According to LDA, tetragonal HfN2Sc in P4/mmm (3/3 SL) has a mass density of 9.490 g/cc, a mean nearest-neighbour (NN) spacing of 2.186 Å, a lattice parameter along the a axis of 3.145 Å, a lattice constant c of 13.35 Å, a mean nearest-neighbour (NN) distance of scandium for a coordination number of 6 of 2.224 Å and a mean nearest-neighbour (NN) distance of hafnium for a coordination number of 6 of 2.225 Å.
According to LDA, trigonal CdSSeZn in P3m1 has a calculated band gap of 0.91 eV. Experiment gives Cd0.5Zn0.5S0.5Se0.5 (wurtzite, P63mc) a band gap of 2.45 eV (film, 300 K, optical transmission).
According to HSE06@PBE, tetragonal CdMg2Te4Zn in P-4m2 (3/3 SL) has a calculated band gap of 2.30 eV.
At the PBE level, triclinic N4O2Si2TiZr in P1 (1/1 SL) shows a conduction-band effective mass of 2.81 m_0.
According to PET-OMat-S (machine-learned potential), Sn2Pb2S2SeTe in Pm (2 + 2 superlattice) has a Hill-averaged shear modulus GH of 11.53 GPa, an E_Hill of 30.28 GPa, a highest zone-center phonon frequency of the computed cell of 226.8 1/cm, a polycrystalline Poisson's ratio ν (Hill average) of 0.313, a longitudinal wave velocity of the polycrystalline aggregate of 2.598 km s⁻¹ and a polycrystalline shear wave velocity of 1.356 km s⁻¹.
At the PBE level, AlInGa2Sb4 in Pm (1 + 1 superlattice) shows a calculated band gap of 0.00 eV.
At the rVV10 level, Ge4S2TeSe in Pm (1 + 1 superlattice) shows a conduction-band effective mass of 0.29 m_0.
According to PET-OMat-S (machine-learned potential), Ca2Mg2As2IBr in Pmm2 (1 + 1 superlattice) has an enthalpy of formation of -1.00 eV per atom.